With GGA-PBEsol, we obtain for HfSn3O8 in C222 a ρ of 6.631 g/cc, an average nearest-neighbour interatomic distance of 2.055 Å, an a-axis lattice constant of 5.639 Å, a unit-cell parameter b of 10.44 Å, a lattice parameter c of 5.639 Å and an average Sn-site bond length (6 nearest neighbors) of 2.073 Å.
Calculations on In3AlN4 in R3m (at the lattice parameters of In3GaN4) with HSE yield a computed minimum direct energy gap of 1.055 eV.
With revTPSS, we obtain for Lu2GaBiO6 in P-6m2 an electron effective mass of 0.55 m_e.
Calculations on Pb2SSe in R-3m with GGA-PBE (remark: without LO-TO splitting) yield a highest-frequency Γ mode without LO–TO splitting of 182 cm⁻¹.
Calculations on fluorite PrO2 in Fm-3m (at 4 GPa) with PBEsol+U yield a minimum optical phonon frequency ω_min at the Γ point (imaginary modes negative) of 268.6 cm⁻¹.
With PBE+U, we obtain for TmAg2In in Fm-3m a magnetic moment per atom of 0.35 μB/atom.
Calculations on Ca2O in R-3m with PBE+D3(BJ) yield a N(E) within ~0.2 eV of EF of 0.394 states/eV per atom and an average electron speed at the Fermi level of 2.265 10⁵ m/s.
Calculations on Al2PAs in R3m with GGA-PBEsol yield a Debye temperature from elastic wave velocities of 442.8 K.
Calculations on Nb2CSi in R-3m with PET-MAD-S 1.6 (machine-learned potential) yield a compression modulus of 197 GPa.
Calculations on HgZn3S4 in Pm (pressure: 3 GPa) with GGA-PBEsol yield an average volume per atom of 19.9 Å^3/atom.
Calculations on a sheet of Zr3Se4Te2 (on the lattice of Pt3Se4Te2) with LDA (remark: doubtful) yield a work function φ of 5.50 eV.
Calculations on K3GdO3 in C2/m with PBE+U yield a computed lowest unoccupied minus highest occupied band energy on the Brillouin-zone sampling grid (can exceed the band gap, 0 if smaller than 0.1 eV) of 2.04 eV.
With GGA-PBEsol, we obtain for Pb7Bi4Se13 in C2/m (-0.5% uniaxial strain along [100]) an average volume per atom of 28.5 Å^3/atom. In experiments on unstrained Pb7Bi4Se13 (C2/m), the volume is 28.80 Å³/atom (300 K, diffraction).
With PET-OMAD-S (machine-learned potential), we obtain for InBSb2 in P-4m2 (-2% biaxial strain in the (001) plane) an average volume per atom of 24.7 Å^3/atom.
With GGA-PBE, we obtain for GaAlSb2 in P3m1 (remark: without LO-TO splitting) a highest-frequency Γ mode without LO–TO splitting of 307 cm⁻¹.
With GGA-PBEsol, we obtain for SnSiO4 in Cmmm (-3% biaxial strain in the (001) plane) a strain-induced change in total energy of 25.98 meV atom⁻¹ and an average in-plane stress (tensile positive) of -14.19 GPa.
With GGA-PBE, we obtain for MgCu2 in I4/mmm ([100] axis strained uniaxially by +3%) (remark: doubtful) a strain-induced change in total energy of -1.028 meV atom⁻¹.
Calculations on NbC in P63/mmc (on the lattice of NbN) with GGA-PBE yield a N(E) within ~0.2 eV of EF of 0.716 states/eV per atom and an average electron speed at the Fermi level of 3.965 10⁵ m/s.
Calculations on AlB4N4P in R3m with PET-OMat-S (machine-learned potential) (remark: without LO-TO splitting) yield a highest-frequency Γ mode without LO–TO splitting of 1141 cm⁻¹.
With GGA-PBEsol, we obtain for CaHfCd6 in P4/mmm ([100] axis strained uniaxially by +1.6%) an average volume per atom of 21.9 Å^3/atom.
With GGA-PBE, we obtain for Ni3CdGe4S8 in Pm a computed E_gap of 0.00 eV.
With EAM (force field), we obtain for Co5Pd in R32 a compression modulus of 184 GPa.
Calculations on Li2Ca2PAs in Pmm2 with PET-MAD-S 1.6 (machine-learned potential) yield a compression modulus of 47 GPa.
Calculations on Ta2Nb2MoRuN6 in P-6 with TPSS yield a N(E) within ~0.4 eV of EF of 0.592 states/eV per atom.
Calculations on CrFeRh2 in I4/mmm with r²SCAN yield a magnetic moment per atom of 1.32 μB/atom.
With PBE+U, we obtain for Li5FeGe2O8 in C2 an average volume per atom of 11.6 Å^3/atom.
With RPBE, we obtain for LuScSi2O7 in C2 a computed minimum direct energy gap of 4.839 eV.
Calculations on GeSi2 in I-4m2 ((001) in-plane biaxial strain of -1%) with SCAN yield an average volume per atom of 20.6 Å^3/atom.
With GGA-PBE, we obtain for KLaMn2O6 in P4/mmm (ferromagnetic order) (remark: doubtful) a N(E) within ~0.2 eV of EF of 0.135 states/eV per atom and a spin polarisation near the Fermi level of 99.61 %.
With r²SCAN, we obtain for δ-niobium mononitride a compression modulus of 324 GPa. Experiment gives it a bulk modulus of 319 GPa (on a polycrystal).
With PET-OMat-S (machine-learned potential), we obtain for ZnCd2Hg3S3Te3 in Cm ((001) in-plane biaxial strain of +1%) an average volume per atom of 30.8 Å^3/atom.
Calculations on K4AgAuBi2 in C2/m ((100) in-plane biaxial strain of +0.5%) with PBE+D3(BJ) yield a computed E_gap of 1.09 eV.